According to DFT (r2SCAN), ErH3 (Fm-3m) has a volume of 8.1 Å³/atom. According to DFT (r2SCAN), AuBaBi (No. 194) has a volume of 33.0 Å³/atom. In the lab, it shows a volume of 31.84 Å³/atom (diffraction). At the DFT (r2SCAN) level, Cr2F6Li (No. 15) shows a volume of 11.0 Å³/atom. According to DFT (PBE), VMnBe4 (F-43m) has a volume of 9.0 Å³/atom. According to r2SCAN+U, Ni10O16Si3 (No. 166) has a volume of 9.4 Å³/atom. According to r2SCAN+U, Cl3NbTl (No. 174) has a volume of 25.8 Å³/atom. According to DFT (r2SCAN), pyrochlore Gd2Hf2O7 has a volume of 13.3 Å³/atom. According to HSE06+D3, HfPb2Se4 (No. 55) has a volume of 26.5 Å³/atom. According to DFT (r2SCAN), AgPbSm (No. 186) has a volume of 25.6 Å³/atom. At the DFT (r2SCAN) level, Ti6Hg2B (P-3m1) shows a volume of 16.8 Å³/atom. According to r2SCANh, otavite (CCdO3) has a volume of 11.4 Å³/atom. Experimentally, it has a volume of 11.39 Å³/atom (diffraction). According to hybrid DFT (HSE06), LiMoO2 (No. 2) has a volume of 9.1 Å³/atom. At the r2SCAN+rVV10 level, BiFe2O5Tl (No. 123) shows a volume of 13.0 Å³/atom. At the DFT (r2SCAN) level, GdPdSi (No. 62) shows a volume of 19.2 Å³/atom. According to DFT (r2SCAN), B2GdMg2Rh5 (No. 65) has a volume of 13.8 Å³/atom. At the DFT (r2SCAN) level, As6K5Ni2Sn6 (No. 156) shows a volume of 27.6 Å³/atom. According to DFT (r2SCAN), C2Co2Sc (No. 139) has a volume of 9.1 Å³/atom. At the DFT (r2SCAN) level, AsCrS (No. 31) shows a volume of 17.9 Å³/atom. According to DFT (r2SCAN), Na2S (No. 189) has a volume of 20.9 Å³/atom. Measurements on Na2S (Fm-3m) find a volume of 23.39 Å³/atom (diffraction). At the hybrid DFT (HSE06) level, CsLiF2 (Fd-3m) shows a volume of 18.1 Å³/atom. Measurements on CsLiF2 (C2/c) find a volume of 17.88 Å³/atom (diffraction). According to r2SCAN+rVV10, AcBiFe2O6 (No. 8) has a volume of 12.6 Å³/atom. According to DFT (PBE), CsBaSnSbTe2 (Cmcm) has a volume of 48.2 Å³/atom. According to DFT (r2SCAN), Ca2LuO6Os (No. 14) has a volume of 12.5 Å³/atom. According to PBE+U, CrGaO4V (No. 74) has a volume of 10.8 Å³/atom. According to r2SCAN+U, CrF4Rb (No. 15) has a volume of 14.8 Å³/atom. At the r2SCAN+U level, AgCl3Ni (No. 161) shows a volume of 20.1 Å³/atom. According to DFT (PBE), GdO2Rb (No. 227) has a volume of 17.7 Å³/atom. Experimentally, GdO2Rb (R-3m) has a volume of 17.79 Å³/atom (diffraction). At the DFT (r2SCAN) level, BHO (No. 29) shows a volume of 8.5 Å³/atom. At the DFT (r2SCAN) level, LiPbSc (No. 216) shows a volume of 25.6 Å³/atom. According to DFT (PBEsol), CdCo4SnTi2 (No. 166) has a volume of 13.3 Å³/atom. At the r2SCAN+rVV10 level, AgBa2Bi (No. 225) shows a volume of 36.4 Å³/atom. At the r2SCAN+rVV10 level, Cs3I2Cl3 (P4/mmm) shows a volume of 44.9 Å³/atom.